Computed values

O2 Rb1 Sb1 (space group C2/c) by hybrid DFT (HSE06) → electronic permittivity 3.28, refractive index 1.81, birefringence 0.250, reflectance below the gap 0.083, electronic polarisability 8.69 Å³ per formula unit
Ba2 S6 Ti1 V1 (space group P3̄m1) by hybrid DFT (HSE06) → electronic permittivity 8.72, refractive index 2.95, birefringence 0.689, reflectance below the gap 0.244, electronic polarisability 38.9 Å³ per formula unit
Ag2NiGaF7 (space group Imma) by hybrid DFT (HSE06) → electronic permittivity 2.48, refractive index 1.57, birefringence 0.012, reflectance below the gap 0.050, electronic polarisability 11.3 Å³ per formula unit
M-type YbTaO₄ by hybrid DFT (HSE06) → electronic permittivity 4.19, refractive index 2.05, birefringence 0.109, reflectance below the gap 0.118, electronic polarisability 8.77 Å³ per formula unit
Bi1 Cr1 F1 O4 (space group C2/m) by DFT (r2SCAN) → electronic permittivity 4.28, ionic permittivity 17.7, refractive index 2.07, birefringence 0.111, reflectance below the gap 0.121, electronic polarisability 14.0 Å³ per formula unit
B3 H4 Na3 O8 (space group Cc) by DFT (r2SCAN) → electronic permittivity 2.30, ionic permittivity 4.35, refractive index 1.52, birefringence 0.037, reflectance below the gap 0.042, electronic polarisability 12.2 Å³ per formula unit
Ba1 Ca1 La1 O6 Sb1 (space group P1̄) by hybrid DFT (HSE06) → electronic permittivity 3.72, refractive index 1.93, birefringence 0.026, reflectance below the gap 0.101, electronic polarisability 17.3 Å³ per formula unit
CsAsF6 (space group R-3) by hybrid DFT (HSE06) → electronic permittivity 1.97, refractive index 1.40, birefringence 0.011, reflectance below the gap 0.028, electronic polarisability 7.90 Å³ per formula unit
Cr1 La1 O6 Ru1 (space group P1̄) by r²SCAN+U and HSE06 → electronic permittivity 5.74, ionic permittivity 17.6, refractive index 2.40, birefringence 0.497, reflectance below the gap 0.169, electronic polarisability 17.1 Å³ per formula unit
As3 Na1 O12 Ti2 (space group R3̄c) by hybrid DFT (HSE06) → electronic permittivity 3.36, refractive index 1.83, birefringence 0.031, reflectance below the gap 0.086, electronic polarisability 26.6 Å³ per formula unit
Br9 Cs3 Fe2 (space group P6₃/mmc) by hybrid DFT (HSE06) → electronic permittivity 3.62, refractive index 1.90, birefringence 0.035, reflectance below the gap 0.097, electronic polarisability 50.8 Å³ per formula unit
C₁₂H₁₈Mn₃N₄O₁₈ (space group P1̄) by r²SCAN+U+rVV10 and HSE06 → electronic permittivity 2.76, ionic permittivity 2.68, refractive index 1.66, birefringence 0.284, reflectance below the gap 0.062, electronic polarisability 44.4 Å³ per formula unit
Ca2 Mn1 O7 V1 (space group Cm) by hybrid DFT (HSE06) → electronic permittivity 3.48, refractive index 1.86, birefringence 0.081, reflectance below the gap 0.091, electronic polarisability 17.2 Å³ per formula unit
B2 O4 Sr1 (space group P2₁/c) by DFT (r2SCAN) → electronic permittivity 2.90, ionic permittivity 5.53, refractive index 1.70, birefringence 0.012, reflectance below the gap 0.068, electronic polarisability 6.53 Å³ per formula unit [expt.: B2 O4 Sr1 (Pbcn): refractive index 1.65 (powder, at 589 nm, middle principal value, grain immersion)]
SrLuCuS3 (space group Cmcm) by hybrid DFT (HSE06) → electronic permittivity 5.65, refractive index 2.38, birefringence 0.146, reflectance below the gap 0.166, electronic polarisability 18.3 Å³ per formula unit
Ba2GdCl7 (space group P21/c) by hybrid DFT (HSE06) → electronic permittivity 3.13, refractive index 1.77, birefringence 0.022, reflectance below the gap 0.077, electronic polarisability 27.5 Å³ per formula unit
Hg1 O1 (space group P3₂21) by r²SCAN and r²SCAN+rVV10 → electronic permittivity 5.72, ionic permittivity 5.30, refractive index 2.39, birefringence 0.256, reflectance below the gap 0.168, electronic polarisability 4.68 Å³ per formula unit [expt.: Hg1 O1 (Pnma): refractive index 2.5 (293 K); Hg1 O1 (montroydite, Pnma): size of the birefringence 0.28 (at 671 nm, greatest minus least index, Li light)]
TiNb(PO4)3 (space group R3c) by DFT (r2SCAN) → electronic permittivity 3.51, ionic permittivity 9.10, refractive index 1.87, birefringence 0.049, reflectance below the gap 0.092, electronic polarisability 25.7 Å³ per formula unit
F5 Gd1 K2 (space group Pnma) by r²SCAN and HSE06 → electronic permittivity 2.08, ionic permittivity 4.47, refractive index 1.44, birefringence 0.015, reflectance below the gap 0.033, electronic polarisability 8.25 Å³ per formula unit
As1 Ga4 Sb3 (space group P4̄3m) by hybrid DFT (HSE06) → electronic permittivity 13.3, refractive index 3.65, birefringence 0.000, reflectance below the gap 0.325, electronic polarisability 41.3 Å³ per formula unit [expt.: GaAs0.25Sb0.75 (alloy): electronic permittivity 12.1 (film, 77 K, spectral thermal emittance)]
Al1 As1 S1 Si1 (space group P3m1) by r²SCAN and r²SCAN+rVV10 → electronic permittivity 7.09, ionic permittivity 1.23, refractive index 2.66, birefringence 0.571, reflectance below the gap 0.206, electronic polarisability 14.5 Å³ per formula unit
Sb2Te3 (space group P-3m1) by r²SCAN and r²SCAN+rVV10 → electronic permittivity 29.4, ionic permittivity 67.7, refractive index 5.42, birefringence 1.737, reflectance below the gap 0.474, electronic polarisability 36.0 Å³ per formula unit [expt.: Sb2Te3 (R-3m): electronic permittivity 50 (in the basal plane); Sb2Te3 (trigonal, R-3m): refractive index 9]
fergusonite LaNbO₄ (space group C2/c) by hybrid DFT (HSE06) → electronic permittivity 4.16, refractive index 2.04, birefringence 0.084, reflectance below the gap 0.117, electronic polarisability 10.3 Å³ per formula unit [expt.: refractive index 2.187 (fergusonite, single crystal, greatest principal value)]
O23 Rb6 Si10 (space group Amm2) by DFT (r2SCAN) → electronic permittivity 2.37, ionic permittivity 4.09, refractive index 1.54, birefringence 0.006, reflectance below the gap 0.045, electronic polarisability 46.0 Å³ per formula unit
TiNb2O7 (space group Cm) by hybrid DFT (HSE06) → electronic permittivity 4.84, refractive index 2.20, birefringence 0.086, reflectance below the gap 0.141, electronic polarisability 17.9 Å³ per formula unit [expt.: TiNb2O7 (alloy, C2/m): refractive index 2.37 (at 589 nm, spectroscopic ellipsometry)]
Mg2 N4 Sr1 W1 (space group Pmn2₁) by DFT (r2SCAN) → electronic permittivity 4.71, ionic permittivity 5.19, refractive index 2.17, birefringence 0.037, reflectance below the gap 0.136, electronic polarisability 15.5 Å³ per formula unit
As2 Ca1 F12 (space group I4̄2d) by DFT (r2SCAN) → electronic permittivity 1.82, ionic permittivity 1.95, refractive index 1.35, birefringence 0.019, reflectance below the gap 0.022, electronic polarisability 12.1 Å³ per formula unit
Ag1 C1 F3 O3 S1 (space group R3̄) by r²SCAN and r²SCAN+rVV10 → electronic permittivity 2.43, ionic permittivity 2.03, refractive index 1.56, birefringence 0.048, reflectance below the gap 0.048, electronic polarisability 9.57 Å³ per formula unit
Co1 O3 Te1 (space group Pnma) by hybrid DFT (HSE06) → electronic permittivity 4.84, refractive index 2.20, birefringence 0.154, reflectance below the gap 0.140, electronic polarisability 8.14 Å³ per formula unit
Mg1 S5 Sr2 Zr1 (space group Cmc2₁) by DFT (r2SCAN) → electronic permittivity 5.60, ionic permittivity 22.0, refractive index 2.37, birefringence 0.227, reflectance below the gap 0.165, electronic polarisability 30.9 Å³ per formula unit
SiSe2 (space group P21/c) by hybrid DFT (HSE06) → electronic permittivity 4.96, refractive index 2.23, birefringence 0.175, reflectance below the gap 0.145, electronic polarisability 11.0 Å³ per formula unit
β-ThCl₄ by hybrid DFT (HSE06) → electronic permittivity 3.51, refractive index 1.87, birefringence 0.080, reflectance below the gap 0.092, electronic polarisability 14.7 Å³ per formula unit